Computed values

[PET-MAD-S 1.6 (machine-learned potential)] NaInGeF6 (F-43m, #216): Voigt–Reuss–Hill shear modulus = 13.46 GPa, VRH Young's modulus = 35.76 GPa, stiffness matrix element C11 = 59.06 GPa, stiffness matrix element C12 = 22.59 GPa, stiffness matrix element C44 = 10.96 GPa
[r2SCAN+rVV10] CuAlH4 (Cmmm, #65): density of states within about 0.2 eV of the Fermi energy = 0.015 states/eV per atom
[PBEsol] EuCa (P4/mmm, #123) (remark: not the ground state): V/N = 39.3 Å³ per atom
[optB88-vdW] SnMoSe4 (P-6m2, #187): lowest optical-branch frequency at the BZ center (negative for an imaginary mode) = 29.44 1/cm
[SevenNet-l3i5 (machine-learned potential)] Tl3AsSe3 (R3m, #160): V/N = 31.7 Å³ per atom [measured: volume = 28.50 Å³/atom (diffraction)]
[PBE] TiCo2Al2 (I4/mmm, #139), +2% biaxial strain in the (001) plane, other dimensions held: density of states within about 0.2 eV of the Fermi energy = 0.938 states/eV per atom, spin polarization around the Fermi energy = -23.80 %, largest local magnetic moment (spin contribution) = 1.380 μB, ΔE vs. the undeformed cell = 8.858 meV atom⁻¹, mean in-plane stress σ∥ (positive = tensile) = 5.252 GPa
[LDA] 2H-MoTe2 (P63/mmc), +4.5% biaxial strain in the (0001) plane: lowest optical-branch frequency at the BZ center (negative for an imaginary mode) = 26.27 1/cm
[PBE+D3(BJ)] VPt3Se8 (P-3m1, #164), +2% uniaxial strain along [1-100], other dimensions held: average nearest-neighbor distance ⟨dNN⟩ = 2.525 Å, shortest Pt nearest-neighbour distance = 2.511 Å, maximum first-shell bond length around platinum = 2.544 Å
[SevenNet-l3i5 (machine-learned potential)] ordered Ta0.5Nb0.5 (Cmmm, #65), on the lattice of TaMo: compression modulus = 234 GPa
[LDA] MnNi2In (Fm-3m, #225), on the lattice of MnCu2In: net magnetic moment μ = 1.08 μB/atom [measured: unstrained MnNi2In (Fm-3m): net moment = 1.1 μB/atom]
[LDA] ZrSi5N8 (I-4, #82), +1.5% biaxial strain in the (001) plane: ΔE vs. the undeformed cell = 3.809 meV atom⁻¹, mean in-plane stress σ∥ (positive = tensile) = 4.045 GPa
[PBEsol] AgAl (R-3m, #166): calculated band gap = 0.00 eV
[CHGNet 0.3.0 (machine-learned potential)] TiWO5 (Pmn21, #31): Voigt–Reuss–Hill shear modulus = 42.90 GPa, VRH Young's modulus = 117.2 GPa, VRH Poisson's ratio = 0.366, longitudinal sound speed in the polycrystalline material = 6.100 km/s, aggregate shear-wave velocity VS = 2.804 km/s, Debye temperature (elastic) = 394.5 K
[revPBE] hexagonal ZnS, -2.4% biaxial strain in the (0001) plane, other dimensions held: ΔE vs. the undeformed cell = 12.63 meV atom⁻¹, mean in-plane stress σ∥ (positive = tensile) = -4.242 GPa
[WC] FeSe, sheet, +1.5% biaxial strain in its plane (remark: doubtful): density of states within about 0.2 eV of the Fermi energy = 0.664 states/eV per atom
[PBE] ordered Cd0.5Hg0.5S (P-4m2, #115): calculated direct band gap = 0.344 eV
[PET-OMAD-S (machine-learned potential)] AgCu (P3m1, #156), -0.75% biaxial strain in the (11-20) plane: V/N = 14.1 Å³ per atom
[SevenNet-0 (machine-learned potential)] InAlMgO4 (R3m, #160): V/N = 11.5 Å³ per atom
[r2SCAN] Fe2CoNi (P4/mmm, #123), -1% biaxial strain in the (001) plane: net magnetic moment μ = 2.21 μB/atom
[rVV10] SbNbS4 (P-6m2, #187): compression modulus = 44 GPa
[BLYP+D3] Cd2ZnTe3 (Cm, #8): V/N = 33.8 Å³ per atom
[r2SCAN] ordered PdSn0.5Ge0.5 (Pmn21, #31), -3% uniaxial strain along [100], other dimensions held: density of states within about 0.2 eV of the Fermi energy = 0.225 states/eV per atom, ΔE vs. the undeformed cell = 8.063 meV atom⁻¹, uniaxial tensile stress (negative in compression) = -4.691 GPa
[PBEsol] cristobalite-type BPO4 (I-4, #82): low-frequency dielectric constant = 4.9
[LAK] CrPdOSe (Cm, #8) (remark: doubtful: it includes the strain energy of another functional's geometry): E_form = -0.76 eV atom⁻¹
[PBEsol] LaCoO2Se (Pmm2): Debye temperature (elastic) = 350.9 K
[PBE] HfZrTi2O8 (I-4, #82), +0.5% biaxial strain in the (001) plane: relative change in the (001) interplanar spacing = -0.388 %
[PBEsol] BNbC2 (P63mc, #186): V/N = 10.0 Å³ per atom
[PBE] tau-boride Zr2Co21B6: net magnetic moment μ = 0.69 μB/atom
[PBE] Cd4S3Se (Cm), at 6 GPa: maximum first-shell bond length around selenium = 2.589 Å, relative volume change = -9.027 %
[HSE06] CdHgSe2 (P-4m2): calculated direct band gap = 0.681 eV
[PBEsol] Y3Sc2GaN6 (P3m1, #156), +1.6% biaxial strain in the (11-20) plane: ΔE vs. the undeformed cell = 6.874 meV atom⁻¹, mean in-plane stress σ∥ (positive = tensile) = 5.187 GPa
[PET-OMat-S (machine-learned potential)] LiPt6Pd (P4/mmm, #123), -3% uniaxial strain along [001]: V/N = 14.9 Å³ per atom